tetragonal HfTaN2 in P4/mmm (on the lattice of HfWN2) was studied in GGA-PBEsol, where its density of states within about 0.2 eV of the Fermi energy equals 0.373 states/eV per atom and its average vF equals 9.660 10⁵ m/s.

hexagonal ordered In0.5Ga0.5S in P-6m2 was studied in GW (G0W0 from PBE), where its calculated Eg equals 1.94 eV.

triclinic Zr2N2O in P1 (-3% uniaxial strain along [001]) was studied in GGA-PBEsol (remark: doubtful), where its mh* (harmonic average over directions) equals 0.895 m₀.

Within GGA-PBE, ReCuZnAl in P4mm (at 8 GPa) is found to have a density of states within about 0.2 eV of the Fermi energy of 0.728 states/eV per atom and an average vF of 4.274 10⁵ m/s.

platinum (Pt) was studied in r²SCAN, where its c44 equals 53.76 GPa, its isotropic Poisson ratio (VRH) equals 0.415, its aggregate compressional wave velocity VP equals 4.001 km/s, its polycrystalline transverse sound velocity equals 1.521 km/s and its Debye temperature ΘD from the average sound velocity equals 206.8 K. Measurements on it find a C44 of 76.5 GPa (fcc), a Poisson's ratio of 0.38 (fcc, commercial purity), a longitudinal speed of sound of 3.96 km/s (298 K), a transverse speed of sound of 1730 m/s (293 K) and a Debye temperature of 240 K (compiled low-temperature limit).

monoclinic Si4GeCSn2 in Cm (+0.75% biaxial strain in the (001) plane) was studied in LDA, where its density of states within about 0.2 eV of the Fermi energy equals 0.090 states/eV per atom, its elastic strain energy equals 1.127 meV atom⁻¹ and its mean in-plane stress σ∥ (positive = tensile) equals 1.227 GPa.

Within GGA-PBE, orthorhombic LuCu6Al6 in Immm is found to have a lattice parameter a of 5.065 Å, a unit cell dimension b of 8.567 Å, a c-axis lattice parameter of 8.702 Å, a crystallographic density Dx of 6.315 g/cm3 and an average distance from each atom to its closest neighbor of 2.593 Å.

Within r²SCAN, monoclinic HfVNb2N4 in P2/m (-1.6% biaxial strain in the (100) plane) is found to have a V/N of 10.5 Å^3/atom.

Within LDA, tetragonal Sc2InN3 in I4/mmm (-2.25% uniaxial strain along [001]) is found to have a V/N of 11.3 Å^3/atom.

orthorhombic Ba2CuO3 in Immm was studied in MACE-MPA-0 (machine-learned potential), where its ΔEf equals -2.07 eV atom⁻¹.

cubic cesium lead tribromide was studied in SevenNet-l3i5 (machine-learned potential), where its V/N equals 43.5 Å^3/atom. Measurements on it find a volume of 40.45 Å³/atom (diffraction).

W3Mo4 in R3m was studied in PET-OMat-S (machine-learned potential), where its c11 equals 343.0 GPa, its c12 equals 192.2 GPa, its c13 equals 196.9 GPa, its c33 equals 483.5 GPa and its c44 equals 15.67 GPa.